Simulation summary

* Li3F2Cl (space group P-3m1): r2SCAN meta-GGA cell volume per atom 10.7 Å³ per atom
* CsLaSeTe (space group R3m): r2SCAN meta-GGA cell volume per atom 40.0 Å³ per atom
* Sr2AgGa3 (space group P-6m2): DFT (PBEsol) cell volume per atom 24.9 Å³ per atom
* tetragonal Mg₄RhAg (space group P4/mmm): HSE06 hybrid DFT cell volume per atom 18.1 Å³ per atom
* Sc2InN3 (space group P2/m): optPBE-vdW cell volume per atom 12.1 Å³ per atom
* trigonal ordered Ba₀.₅Ca₀.₅CuAg (space group P3̄m1): PET-OMAD-S (machine-learned potential) cell volume per atom 23.1 Å³ per atom
* Ti6Nb2CN (space group Fm-3m): vdW-DF3-opt2 cell volume per atom 14.6 Å³ per atom
* monoclinic Pb₃Sn₃SeS₅ (space group Cm), +1.5% isotropic strain within the (100) plane: HSE06 hybrid DFT cell volume per atom 28.0 Å³ per atom
* rhombohedral BaSrAsBr (space group R3m): DFT (PBEsol) cell volume per atom 34.7 Å³ per atom
* rhombohedral ZrSe₂ (space group R3̄m), -1.5% isotropic strain within the (0001) plane: optB88-vdW cell volume per atom 26.0 Å³ per atom
* trigonal ordered Cd₀.₅Hg₀.₂₅Zn₀.₂₅Te (space group P3m1): DFT (PBEsol) cell volume per atom 32.7 Å³ per atom
* MgTiZn2 (space group Fm-3m): BEEF-vdW cell volume per atom 16.5 Å³ per atom
* trigonal ordered Ba₀.₅Ca₀.₅HgAl (space group P3̄m1): r2SCAN meta-GGA cell volume per atom 26.9 Å³ per atom
* monoclinic Bi₅SbAs₃Se₃ (space group Cm): DFT (PBEsol) cell volume per atom 26.4 Å³ per atom
* Sr4Cd (space group Pm-3m): MS2 cell volume per atom 53.1 Å³ per atom
* tetragonal Lu₃ScS₄F₄ (space group I4mm): DFT (PBEsol) cell volume per atom 14.6 Å³ per atom
* monoclinic ordered Zn₀.₅Cd₀.₅S₀.₅Se₀.₅ (space group Cm), -1% isotropic strain within the (001) plane: r2SCAN meta-GGA cell volume per atom 23.8 Å³ per atom
* tetragonal ordered Mg₀.₂Hg₀.₄Zn₀.₄Se (space group I4̄m2): DFT (PBEsol) cell volume per atom 25.6 Å³ per atom
* orthorhombic ScGaAlN₃ (space group Imm2), -1.5% [010] uniaxial strain: r2SCAN meta-GGA cell volume per atom 9.7 Å³ per atom
* InGa2AlO6 (space group P1): r²SCAN+D3(BJ) cell volume per atom 10.3 Å³ per atom
* monoclinic Ca₆Se₃S₂ (space group C2/m): r2SCAN meta-GGA cell volume per atom 26.8 Å³ per atom
* monoclinic ordered BaSn₀.₅Ge₀.₅ (space group C2): PET-OMat-S (machine-learned potential) cell volume per atom 37.6 Å³ per atom
* tetragonal Sr₈BaLaZn₂ (space group I4/mmm): r2SCAN meta-GGA cell volume per atom 45.6 Å³ per atom
* InP (space group Cmc21): r2SCAN meta-GGA cell volume per atom 25.8 Å³ per atom [experimental value: InP (F-43m): volume 25.27 Å³/atom (diffraction)]
* tetragonal V₃Mo₅ (space group P4/mmm), -0.5% isotropic strain within the (001) plane: SevenNet-0 (machine-learned potential) cell volume per atom 14.9 Å³ per atom
* cubic Si₄C₃Ge (space group P4̄3m), at 6 gigapascals: DFT (PBEsol) cell volume per atom 12.2 Å³ per atom
* MgRu2Al3 (space group P4/mmm): DFT (PBEsol) cell volume per atom 14.7 Å³ per atom
* Na2Li2SrP2 (space group R-3m): PET-MAD-S 1.6 (machine-learned potential) cell volume per atom 20.9 Å³ per atom
* monoclinic ordered Cu₅Sn₀.₅Ge₀.₅ (space group C2/m), at 3 gigapascals: HISS cell volume per atom 12.6 Å³ per atom
* Mg2AsN3 (space group Cmc21): r2SCAN meta-GGA cell volume per atom 12.0 Å³ per atom
* monoclinic BaCuAuF₆ (space group C2): SevenNet-0 (machine-learned potential) cell volume per atom 16.9 Å³ per atom
* MoSi2-type Au₂Al, -0.5% isotropic strain within the (001) plane: HSE06 hybrid DFT cell volume per atom 16.3 Å³ per atom